Simulation summary

According to DFT (PBE), Al4Sb3As (space group Amm2) has a unit-cell edge length a of 4.322 Å, a length of lattice vector b of 8.643 Å, a unit-cell edge length c of 12.21 Å, a calculated density of 3.991 g cm⁻³, a mean nearest-neighbor separation of 2.599 Å and a distance from aluminum to the closest atom in its first coordination shell of 2.536 Å.
At the r2SCAN+D3(BJ) level, ordered Sb₂S₁.₅Te₁.₅ (space group C2/m) (+1% biaxial strain in the (001) plane) shows a unit-cell edge length a of 20.87 Å, a length of lattice vector b of 4.125 Å, a unit-cell edge length c of 6.900 Å, a calculated density of 5.418 g cm⁻³, a mean nearest-neighbor separation of 2.756 Å and a distance from tellurium to the closest atom in its first coordination shell of 2.964 Å.
According to DFT (PBEsol), GeO₆Si₂ (space group C2) (-0.8% biaxial strain in the (100) plane) has a unit-cell edge length a of 8.707 Å, a length of lattice vector b of 4.892 Å, a unit-cell edge length c of 5.467 Å, a calculated density of 3.206 g cm⁻³, a mean nearest-neighbor separation of 1.638 Å and a distance from germanium to the closest atom in its first coordination shell of 1.739 Å.
Measurements on unstrained Si3N4 (hexagonal) find a density of 3.2 g/cm³ (293 K). According to DFT (PBE), willemite-II Si3N4 (space group I-43d) (+2.4% uniaxial strain along [111]) has a unit-cell edge length a of 6.523 Å, a calculated density of 3.359 g cm⁻³, a mean nearest-neighbor separation of 1.757 Å, a distance from silicon to the closest atom in its first coordination shell of 1.755 Å, a longest Si bond length in the first coordination shell of 1.775 Å and an average Poisson strain of -0.408 %.
At the DFT (PBEsol) level, NbO₅V (space group Cm) shows a unit-cell edge length a of 12.25 Å, a length of lattice vector b of 3.698 Å, a calculated density of 4.091 g cm⁻³, a mean nearest-neighbor separation of 1.758 Å, a β (conventional cell) of 90.81 degrees and a longest V bond length in the first coordination shell of 2.048 Å.
When unstrained CoTa2 (I4/mcm) is measured, a = 6.116, c = 4.969 Å (diffraction). According to DFT (PBE), CoTa₂ (space group I4/mcm) (-2% biaxial strain in the (001) plane) has a unit-cell edge length a of 6.003 Å, a unit-cell edge length c of 5.055 Å, a calculated density of 15.34 g cm⁻³, a mean nearest-neighbor separation of 2.564 Å, a distance from cobalt to the closest atom in its first coordination shell of 2.528 Å and a longest Co bond length in the first coordination shell of 2.583 Å.
According to DFT (PBEsol), BrN₂ScV₂ (space group P6̄m2) (+3% uniaxial strain along [1-100]) has a unit-cell edge length a of 3.135 Å, a unit-cell edge length c of 9.230 Å, a calculated density of 5.480 g cm⁻³, a mean nearest-neighbor separation of 2.087 Å, a distance from vanadium to the closest atom in its first coordination shell of 1.975 Å and a longest V bond length in the first coordination shell of 2.004 Å.
At the DFT (PBEsol) level, CoFe₂Pd (space group P4/mmm) shows a unit-cell edge length a of 2.692 Å, a unit-cell edge length c of 6.663 Å, a calculated density of 9.525 g cm⁻³, a mean nearest-neighbor separation of 2.476 Å, a distance from iron to the closest atom in its first coordination shell of 2.419 Å and a longest Fe bond length in the first coordination shell of 2.984 Å.